Calculated properties

| crystal | symmetry | case | functional | remark | ionization potential [eV] | experiment |
|---|---|---|---|---|---|---|
| Cs2SiH6(110) slab | Fm-3m, no. 225 | thickness t = 11.8 Å | HSE06 | - | 4.9 | - |
| M-yttrium tantalate(110) slab | C2/c, no. 15 | thickness t = 9.5 Å | LDA | - | 5.6 | - |
| ZnCd5Se6(10-10) slab | P31m, no. 157 | thickness t = 12.8 Å | r²SCAN | - | 6.0 | - |
| HgTeCl | P-1, no. 2 | two-dimensional structure, 3L | mBEEF | - | 5.7 | - |
| BaSiO3 (barium metasilicate) | P212121, no. 19 | (001) surface plane, thickness t = 6.2 Å | r²SCAN | - | 5.2 | - |
| Zr2S3Se | C2/m | sheet, 2 layers | r2SCAN+rVV10 | - | 6.4 | ZrS1.5Se0.5 (alloy, P-3m1): ionisation energy 6.74 eV ((001) face, photoemission threshold) |
| KHI2(100) slab | I4/mcm, no. 140 | thickness t = 7.9 Å | vdW-DF3-opt1 | - | 6.5 | - |
| AlAuS2(010) slab | P2/c, no. 13 | thickness t = 7.1 Å | r2SCAN+rVV10 | - | 5.5 | - |
| ordered In0.25Al0.75N(11-20) slab | R3m, no. 160 | thickness t = 8.0 Å | r²SCAN | - | 5.3 | - |
| PdCs2Sb2(010) slab | Cmcm, no. 63 | thickness t = 7.5 Å | HISS | - | 2.7 | - |
| SnPbTe2 | - | (11-20) thin film, thickness ≈ 9 Å, indexed as {110} in the underlying cubic cell, Se substituted for the outermost Te | HISS | - | 5.0 | - |
| AlSrSiH | - | (11-20) thin film, thickness ~8 Å, Cl replacing the outermost H atoms | PBEsol | - | 4.4 | - |
| CuMgP(110) slab | F-43m, no. 216 | thickness t = 10.2 Å | r2SCAN+D4 | - | 3.9 | - |
| Ge5S2Se2Te | R3m | (11-20) surface, 5.9 Å film | HSE12+SOC | - | 5.4 | - |
| GdSI | - | P-for-S substitution (P_S) in a sheet, 1 of 12 replaced | HSE06 | doubtful | 6.9 | - |
| MgPb3SnS5 | R3m | (11-20) surface, 4.0 Å film | TASK | - | 5.0 | - |
| MgCdSSe | Pmc21 | (010) surface, 14.4 Å film | HISS | - | 7.0 | - |
| H3OBr | - | neutral H-site vacancy (V_H) in a sheet, cell size N_atoms = 35 | r²SCAN | doubtful | 7.6 | - |
| CuInS2 (copper indium sulfide) | - | (010) thin film, with a thickness of about 8 Å, orientation given in the ordered crystal's own axes | r²SCAN | - | 5.3 | - |
| SnGeSSe | P21/m | sheet, 1 layer | r2SCAN+rVV10 | - | 4.9 | - |
| BiCdS2Cl(100) slab | C2/m, no. 12 | thickness t = 12.7 Å | HSE06 | - | 5.5 | - |
| Ti2ZrHf2S10 | C2/m, no. 12 | two-dimensional structure, 1-layer | LDA | - | 6.3 | - |
| ZrS2 (zirconium disulfide) | P21/m, no. 11 | (100) surface plane, thickness t = 14.4 Å | HISS | - | 7.0 | ZrS2 (P-3m1): ionisation energy 6.9 eV (single crystal, (001) face, photoemission threshold) |
| ordered Mg0.5Zn0.5O(001) slab | I41/amd, no. 141 | thickness t = 8.5 Å | PBEsol | - | 4.5 | - |
| Mo5S6Se4 | Cm | sheet, 2 layers | rVV10 | - | 5.4 | - |
| SnPb4Se4Te(010) slab | Cm, no. 8 | thickness t = 4.3 Å | r²SCAN | - | 4.7 | - |
| Bi3AsSe3(010) slab | P21/m, no. 11 | thickness t = 8.4 Å | PBEsol | - | 5.0 | - |
| TiTl2Cl2Br4(001) slab | C2/m, no. 12 | thickness t = 11.7 Å | r²SCAN | - | 6.9 | - |
| TiS2I2 | P-1, no. 2 | two-dimensional structure, 2L | r²SCAN | - | 6.1 | - |
| YGe2NbO6(010) slab | Amm2, no. 38 | thickness t = 9.3 Å | HSE06 | - | 6.9 | - |
| AgP2VS6 | P2/c, no. 13 | two-dimensional structure, 1-layer | optB88-vdW | not the ground state | 5.6 | - |
| ordered Ga0.2Al0.8Sb(100) slab | I-4m2, no. 119 | thickness t = 6.5 Å | r²SCAN | - | 5.1 | - |